Simulation summary

1. Nb2SnBaO8(1 0 0) surface (C2/m, No. 12), 4.5 Å film: r2SCAN+rVV10 calculated direct gap Eg,dir 2.160 eV
2. silica (C2/m, No. 12), Li replacing Si (site 1 of 2), 1 in 12: B3PW91 calculated max. energy gap near EF 3.847 eV, calculated energy gap between occupied and unoccupied states 1.438 eV, total spin magnetic moment of the cell 1 Bohr magnetons, highest spin moment of any atom 0.381 Bohr magnetons [expt.: undoped SiO2 (amorphous): band gap 8.9 eV (approximate)]
3. In6N2AsPSb2 (Cm, No. 8): r2SCAN electronic density of states near the Fermi level (within about 0.4 eV) 0.158 states/eV per atom, maximum zone-centre vibrational frequency of the computational cell 497.3 cm⁻¹, excess enthalpy over a mechanical mixture of P3m1 In3NAsSb and P3m1 In3NPSb 0.372 meV per atom
4. ZnInBr3 (P1, No. 1), neutral Zn on the In site (site 2 of 2), 30-atom cell: r2SCAN total spin magnetic moment of the cell 0.999 Bohr magnetons, highest spin moment of any atom 0.357 Bohr magnetons
5. WNbSi2C4 (P3m1, No. 156): HSE06 electronic density of states near the Fermi level (within about 0.2 eV) 0.249 states/eV per atom
6. WTi2(0 1 0) surface (P2_1/m, No. 11), 4.5 Å film: N12 work function Φ 4.06 eV
7. PtMo2Ti (P4_2/mmc, No. 131), neutral Mo vacancy defect, 32-atom cell, from the pure elements: PBEsol energy of formation 2.40 eV
8. Al3Cu4W, (110) surface slab, about 8 Å thick: PBEsol work function Φ 4.48 eV
9. thortveitite-type yttrium disilicate, Mo replacing Si, 1 in 6: r2SCAN total spin magnetic moment of the cell 2 Bohr magnetons, highest spin moment of any atom 1.076 Bohr magnetons
10. CsCl-type RhIn (Pm-3m), Bi substituting for In, 1 in 16: r2SCAN+rVV10 electronic density of states near the Fermi level (within about 0.4 eV) 0.562 states/eV per atom
11. R-Nb2O5 (C2/m): PBEsol ΔHf -2.70 eV/atom [expt.: Nb2O5 (phase not stated): formation enthalpy -2.87 eV/atom (298 K)]
12. BiSnAu(1 1 0) surface (F-43m, No. 216), 12.1 Å film: vdW-DF-cx (remark: doubtful) electronic density of states near the Fermi level (within about 0.2 eV) 0.437 states/eV per atom
13. Cu2CaBaSi2 (P-3m1, No. 164), neutral interstitial Ca, 24-atom cell, from the pure elements: optPBE-vdW (remark: doubtful: it includes the strain energy of another functional's geometry) energy of formation 2.86 eV
14. ZrTl4Te4 (C2/m, No. 12), neutral Tl vacancy defect (5-fold site), 27-atom cell, from the pure elements: r2SCAN energy of formation 1.16 eV
15. AuSrSbTe3 (P2_1/m, No. 11): r2SCAN mean atomic volume 31.9 Å3/atom
16. ordered W0.75Mo0.25Si2 (P4/mmm, No. 123): HSE06 electronic density of states near the Fermi level (within about 0.4 eV) 0.068 states/eV per atom
17. Zn2CdS3(1 0 0) surface (Imm2, No. 44), 9.7 Å film: rev-vdW-DF2 (remark: doubtful: it includes the strain energy of another functional's geometry) surface energy per unit area 0.56 J m⁻²
18. Cd4Hg2Se5Te (Cm), neutral Se vacancy (site 3 of 5), 36-atom cell, from the pure elements: PBEsol energy of formation 2.04 eV
19. TiNbGe2Si2 (C2): rev-vdW-DF2 electronic density of states near the Fermi level (within about 0.2 eV) 0.299 states/eV per atom
20. MoZrPdSe6 (Cm, No. 8), 2D slab, 2 layers: MS1 (remark: doubtful) work function Φ 5.53 eV
21. NbFrF6(11-20) surface (R-3, No. 148), 4.1 Å film: PBEsol surface energy per unit area 0.08 J m⁻²
22. yttrium niobate (P2/c, No. 13): r2SCAN hole effective mass (harmonic mean over directions) 1.776 m0
23. In2Al2NP3 (P3m1), neutral In vacancy (next to 3 N and 1 P), 32-atom cell: r2SCAN (remark: doubtful: the moment doesn't fit the electron count, so bands are partly filled on this k-mesh) calculated max. energy gap near EF 0.388 eV, calculated energy gap between occupied and unoccupied states 0.000 eV
24. InS (Pnnm): HSE06 calculated max. energy gap near EF 2.532 eV, calculated energy gap between occupied and unoccupied states 2.532 eV [expt.: band gap 2.07 eV (orthorhombic, 4.2 K)]
25. CaGe2O5 (Pbam, No. 55), vanadium replacing Ge (6-fold site), 1 in 8: LDA (remark: doubtful: it includes the strain energy of another functional's geometry) substitution energy -1.72 eV
26. Ni3Pt2Co2 (C2/m, No. 12): PET-OMat-S (machine-learned potential) ΔHf -0.07 eV/atom
27. platinum diselenide (R-3m, No. 166), 2D slab, 3 layers: LDA calculated band-gap energy 0.59 eV [expt.: PtSe2 (layered 1T, P-3m1): band gap 0.6 eV (few layers, 2 layers, scanning tunneling spectroscopy)]
28. AlFeSr2O6 (P4/mmm, No. 123), neutral Sr vacancy defect, 40-atom cell, from the pure elements: HSE06 (remark: doubtful: it includes the strain energy of another functional's geometry) energy of formation 10.26 eV
29. BaSeS (Cmcm, No. 63), 2D slab, 1 layer: rev-vdW-DF2 cleavage energy 0.41 J m⁻²
30. hafnium triselenide (P2_1/m, No. 11): rVV10 VRH shear modulus G 20.42 GPa, isotropic Young's modulus in the Voigt–Reuss–Hill (VRH) scheme 51.55 GPa, isotropic Poisson ratio (VRH) 0.262
31. Sc3Sb2Te (C2/m, No. 12): PET-MAD-S 1.6 (machine-learned potential) VRH shear modulus G 37.38 GPa, isotropic Young's modulus in the Voigt–Reuss–Hill (VRH) scheme 93.65 GPa, isotropic Poisson ratio (VRH) 0.253, longitudinal acoustic velocity (polycrystalline average) 4.547 km s⁻¹, transverse acoustic velocity vT in polycrystalline form 2.616 km s⁻¹, Debye temperature derived from elastic moduli 293.4 K
32. Ir2YP2 (P4/nmm, No. 129): PET-MAD-S 1.6 (machine-learned potential) lowest Γ-point phonon frequency excluding acoustic modes (imaginary reported as negative) 63.34 cm⁻¹